Calculated properties

crystal; symmetry; functional; mean atomic volume [Å^3/atom]; experimental value
SmTl3; Pm-3m, No. 221; PBE; 27.9; volume = 26.16 Å³/atom (diffraction)
Ra2SrMoO6; C2/m, No. 12; r2SCAN; 16.3; -
Rb2LiLaBi2; P-4m2, No. 115; r2SCAN; 41.0; -
YbZn2As2; P-3m1, No. 164; r2SCAN; 20.4; -
β-Zn2V2O7; C2/m, No. 12; PBE; 13.1; volume = 12.71 Å³/atom (diffraction)
Ca2LuRuO6; P21/c, No. 14; r2SCAN; 12.4; -
c-Zr3N4; I-43d; r2SCAN; 11.1; volume = 10.94 Å³/atom (diffraction)
Ge2H3ICl2; P1, No. 1; rev-vdW-DF2; 22.9; -
brownmillerite-type Ca2Co2O5; Ima2, No. 46; r2SCAN+U; 11.9; Ca2Co2O5 (Pbcm): volume = 11.94 Å³/atom (100 K, diffraction)
Na3BO3; P63/m, No. 176; r2SCAN; 12.0; Na3BO3 (P21/c): volume = 12.18 Å³/atom (diffraction)
OsSbSe; P21/c, No. 14; r2SCAN; 20.2; -
Fe2SbF3; C2, No. 5; r2SCAN+U; 16.8; -